Calculated properties

HSE06@PBE predicts that ZrSSe (#11) has a computed Eg^dir of 1.399 eV.
PBE+U predicts that NaBa2Ni3O6 (#69) has a cell volume per atom of 14.3 Å³/atom. Experiment gives it a volume of 13.98 Å³/atom (diffraction).
WC gives antifluorite Be2C (-1.5% uniaxial strain along [111]) a computed band gap Eg of 2.17 eV.
GW (G0W0@LDA) gives B1 SrSe a computed Eg^dir of 3.959 eV. When SrSe (Fm-3m) is measured, the smallest direct gap is 4.47 eV (single crystal, optical spectra).